Calculated properties

PBE+D3(BJ) run on trigonal CuCl₂ (copper(II) chloride) [P3̄m1] finished: volume per atom = 19.7 Å3/atom; vs lab value: CuCl2 (C2/m): volume 21.92 Å³/atom (diffraction)
PET-OMat-S (machine-learned potential) run on MgCdZn2O4 [Amm2], -0.8% uniaxial strain along [010] finished: volume per atom = 14.0 Å3/atom
DFT (PBE) run on monoclinic SnZrO₄ [P2₁] finished: volume per atom = 28.2 Å3/atom
SevenNet-l3i5 (machine-learned potential) run on tetragonal ordered HgSe₀.₅S₀.₅ [P4̄m2], -1.2% biaxial strain parallel to (100) finished: volume per atom = 28.6 Å3/atom